Calculated properties

Compound & Symmetry & System & Method & Remark & Result & measured \\
\hline
In5GaSe6 & - & sheet, +1% biaxial strain in its plane & DFT-PBEsol & doubtful & electron affinity 4.41 eV & - \\
ordered Ta$_{0.25}$Nb$_{0.75}$Se$_{2}$ & P2/m & under uniaxial strain of +0.75% in the [100] direction & DFT-PBEsol & - & lattice constant a 5.786 Å; lattice constant b 3.396 Å; lattice constant c 13.02 Å; density 7.087 g/cm³; mean distance to the nearest neighbour 2.548 Å; shortest distance from Nb to its first shell of neighbours 2.547 Å & - \\
Bi2InGaO6 & P-6m2 & on the lattice of Lu2InGaO6 & PBE+D3(BJ) & - & theoretical band gap 1.26 eV & - \\
wurtzite GaAs & P63mc & - & DFT (LDA) & - & volume 22.3 Å³/atom & GaAs (F-43m): volume = 22.59 Å³/atom (diffraction) \\
tetragonal barium titanium oxide & P4mm & - & PBE+U & doubtful; without LO-TO splitting & highest zone-center phonon frequency 465 cm-1 & highest zone-centre phonon = 519 cm⁻¹ (polycrystal, Raman) \\
Ti$_{3}$Nb$_{3}$Al$_{2}$C$_{4}$ & P$\bar{3}$m1 & ε$_{biax}$ = +3% in the (0001) plane & MACE-MPA-0 (machine-learned potential) & - & energy relative to the unstrained cell 28.77 meV/atom; mean in-plane stress, positive in tension 11.03 GPa & - \\
BaCuTeF & P4/nmm & - & DFT (LDA) & - & theoretical smallest direct gap 0.779 eV & band gap = 2.3 eV (298 K, bulk sample) \\
AlBAs$_{2}$ & - & 2D sheet & HSE06@PBE & - & theoretical smallest direct gap 2.228 eV & - \\
alpha-quartz SiO2 & P3121 & - & non-SCC DFTB (tight binding) & - & shear modulus (Hill average) 35.27 GPa; Young's modulus (Hill average) 71.64 GPa; energy relative to the P3221 structure 0.00 meV/atom; Poisson's ratio (Hill average) 0.016; longitudinal speed of sound in a polycrystal 5.147 km/s; transverse speed of sound in a polycrystal 3.611 km/s & shear modulus = 45 GPa (quartz), Young's modulus = 76 GPa (quartz, single crystal, whisker, tensile along whisker axis), Poisson's ratio = 0.077 (α, isotropic aggregate average), longitudinal speed of sound = 6.06 km/s (quartz, average for zero-porosity isotropic aggregate), transverse speed of sound = 4.09 km/s (295 K, Voigt-Reuss-Hill average of measured elastic constants) \\
h-boron nitride & - & ε$_{biax}$ = +3% in the (0001) plane & HSE06@PBE & - & theoretical band gap 4.52 eV & unstrained BN (hexagonal, P63/mmc): band gap = 6.0 eV (direct) \\
Ge$_{2}$ZnO$_{3}$ & C2/m & - & DFT (LDA) & - & hole mass (harmonic mean over directions) 1.126 m_e & - \\
Sn3Bi2 & Pn-3m & on the lattice of Cd3Bi2 & DFT-PBEsol & doubtful: the k-mesh, or the interpolation on it, may be too coarse & density of states within about 0.2 eV of the Fermi level 0.318 states/eV per atom & - \\
Cu3TeS3Cl & R3m & +3% biaxial strain in the (0001) plane, other dimensions held & DFT-PBEsol & - & theoretical smallest direct gap 0.792 eV & - \\
Na$_{2}$CoCrO$_{4}$ & P$\bar{3}$m1 & - & DFT-PBE & - & density 4.521 g/cm³; mean distance to the nearest neighbour 2.086 Å; lattice constant a 2.971 Å; lattice constant c 10.61 Å; mean distance from the Cr site to its 6 nearest neighbours 2.016 Å & - \\
Ge3N4 & I-43d & - & r2SCAN+D3(BJ) & - & theoretical band gap 2.35 eV & - \\
ordered Mg$_{0.25}$Cd$_{0.75}$Se & P3m1 & - & revPBE & - & theoretical smallest direct gap 0.976 eV & - \\
ordered AlP$_{0.5}$As$_{0.5}$ & R$\bar{3}$m & - & DFT-PBEsol & - & formation energy -0.30 eV/atom & - \\
Sb$_{2}$SeTe$_{2}$ & - & 2D sheet & DFT (LDA) & doubtful & electron affinity 4.85 eV & - \\
MoSSe & P$\bar{6}$m2 & ε$_{biax}$ = -1.6% in the (0001) plane & PBE+D3(BJ) & - & lattice constant a 3.159 Å; lattice constant c 12.47 Å; density 6.377 g/cm³; mean distance to the nearest neighbour 2.454 Å; shortest distance from Mo to its first shell of neighbours 2.401 Å; longest distance from Mo to its first shell of neighbours 2.507 Å & - \\
InLiO & P4/mmm & - & DFT-PBEsol & - & volume 13.4 Å³/atom & - \\
ordered Al$_{0.5}$Ga$_{0.5}$BN$_{2}$ & Amm2 & under uniaxial strain of -1% in the [001] direction & DFT-r2SCAN & - & mean electron effective mass 0.60 m_e & - \\
In4GaP2As3 & R3m & -0.5% biaxial strain in the (11-20) plane & DFT-r2SCAN & doubtful: the gap is so narrow that the bands may be crossed or inverted & theoretical band gap 0.12 eV & - \\
CuPt-type In$_{0.5}$Ga$_{0.5}$As & - & - & DFT-PBEsol & - & lowest optical phonon at the zone centre (negative if imaginary) 46.78 cm⁻¹ & - \\
RuNiAl$_{2}$ & P4/mmm & - & DFT-PBE & - & formation energy -0.68 eV/atom & - \\
TiMoSe$_{2}$Te$_{2}$ & P3m1 & at the lattice parameters of WMoSe$_{2}$Te$_{2}$ & DFT-PBEsol & - & density of states within about 0.2 eV of the Fermi level 0.373 states/eV per atom & - \\
RuCu2Co3 & P3m1 & - & MACE-MPA-0 (machine-learned potential) & - & volume 11.9 Å³/atom & - \\
IrPtSi2 & Pmc21 & - & DFT-PBEsol & - & lattice constant a 3.544 Å; lattice constant b 6.020 Å; lattice constant c 5.437 Å; density 12.70 g/cm³; mean distance to the nearest neighbour 2.408 Å; shortest distance from Si to its first shell of neighbours 2.398 Å & - \\
zinc blende gallium(III) antimonide & F$\bar{4}$3m & under uniaxial strain of +2% in the [110] direction & DFT-PBE & - & density 5.243 g/cm³; mean distance to the nearest neighbour 2.692 Å; shortest distance from Ga to its first shell of neighbours 2.692 Å; longest distance from Ga to its first shell of neighbours 2.710 Å; mean transverse strain -0.462 % & unstrained GaSb (zincblende, F-43m): density = 5610 kg/m³ (298 K) \\
NaSnNiF$_{6}$ & P321 & - & PBE+U & - & largest spin moment on one atom 1.820 μB & - \\
ordered Mg$_{0.75}$Zn$_{0.25}$O & Cmmm & - & DFT-PBEsol & - & density 4.447 g/cm³; mean distance to the nearest neighbour 2.103 Å; lattice constant a 5.971 Å; lattice constant b 8.453 Å; lattice constant c 2.993 Å; shortest distance from Zn to another atom 2.133 Å & - \\
SiTi & Fm$\bar{3}$m & ε$_{biax}$ = -1% in the (001) plane & DFT-PBEsol & - & theoretical band gap 0.00 eV & unstrained SiTi (Pnma): band gap = 0 eV (metallic, no gap) \\
ordered Hg$_{0.2}$Zn$_{0.8}$S$_{0.6}$Se$_{0.4}$ & Cm & ε$_{biax}$ = +2% in the (0001) plane, all other strains zero & HSE06@PBE & - & theoretical smallest direct gap 1.092 eV & - \\